First-principles data

According to r2SCAN meta-GGA, Ba$_6$Bi$_3$IBr$_2$ [C2/m] (remark: without LO-TO splitting) has a top zone-centre optical mode of 105 cm-1.
At the DFT (PBEsol) level, Mg$_2$SeTe [R-3m] (remark: without LO-TO splitting) shows a top zone-centre optical mode of 302 cm-1.
According to r2SCAN meta-GGA, Li$_2$CaMgBr$_4$Cl$_2$ [P1] (remark: without LO-TO splitting) has a top zone-centre optical mode of 293 cm-1.
At the GFN1-xTB (tight binding) level, In$_4$As$_3$P [Cm] (remark: without LO-TO splitting) shows a top zone-centre optical mode of 325 cm-1.
According to HSE06 hybrid DFT, Sr$_2$GaO$_4$ [I4/mmm] (remark: without LO-TO splitting) has a top zone-centre optical mode of 586 cm-1.
At the DFT (PBEsol) level, Ga2Al2P3Sb [C2] (remark: without LO-TO splitting) shows a top zone-centre optical mode of 430 cm-1.
At the r2SCAN meta-GGA level, In2S3 [C2/m] (+3% biaxial strain in the (001) plane) (remark: without LO-TO splitting) shows a top zone-centre optical mode of 303 cm-1. As measured, unstrained In2S3 (tetragonal defect spinel, I41/amd) has a highest zone-centre phonon of 367 cm⁻¹ (Raman scattering).
At the DFT (PBEsol) level, Be$_4$Te$_3$Se [Amm2] (+1% biaxial strain in the (010) plane) (remark: without LO-TO splitting) shows a top zone-centre optical mode of 520 cm-1.
According to SevenNet-0 (machine-learned potential), SrTeF$_6$ [Fm-3m] (remark: without LO-TO splitting) has a top zone-centre optical mode of 526 cm-1.
At the HSE06 hybrid DFT level, hexagonal niobium disilicide (remark: without LO-TO splitting) shows a top zone-centre optical mode of 409 cm-1.
According to DFT (PBEsol), Cd$_4$Zn$_2$Se$_2$Te$_3$S [P1] (+2% biaxial strain in the (100) plane, other dimensions held) (remark: without LO-TO splitting) has a top zone-centre optical mode of 262 cm-1.
According to HISS, LaZnGe [P4/nmm] (remark: without LO-TO splitting) has a top zone-centre optical mode of 184 cm-1.